Calculated properties

| compound | symmetry | system | experiment | method | remark | average volume per atom [Å³/atom] |
|---|---|---|---|---|---|---|
| Ba2MgSe2F2 | P-4m2 | - | - | DFT-PBEsol | - | 23.9 |
| Al5GaAs5Se | P1, No. 1 | - | - | DFT-HSE06 | - | 18.4 |
| NbPt4Se8Te2 | P3m1, No. 156 | - | - | r2SCAN+D3(BJ) | - | 22.4 |
| Sc2GeO4 | Fd-3m, No. 227 | 16 GPa | - | DFT-PBEsol | - | 11.7 |
| Nb2TiMo | P4/mmm, No. 123 | - | - | DFT-r2SCAN | - | 17.1 |
| SrAl2O4 | P21, No. 4 | biaxially strained by -1% in the (010) plane | unstrained SrAl2O4 (P21): volume 13.71 Å³/atom (diffraction) | PET-OMat-S (machine-learned potential) | - | 14.0 |
| Hg4Zn2Se5Te | P3m1, No. 156 | - | - | DFT-r2SCAN | doubtful | 28.3 |
| TiRu3 | Pm-3m, No. 221 | - | - | DFT-PBEsol | - | 13.8 |
| Rb2AgCrI6 | P-3m1, No. 164 | opposite spins on successive (10-11) layers | - | DFT-r2SCAN | - | 40.5 |
| DyAgCu4 | F-43m, No. 216 | - | - | PET-OMat-S (machine-learned potential) | - | 15.1 |
| V2CoNi2Si4 | P3m1, No. 156 | - | - | DFT-PBEsol | - | 13.2 |
| MnCoPd2Ni2 | P2/m, No. 10 | -1.5% uniaxial deformation along [010] | - | DFT-PBEsol | - | 12.2 |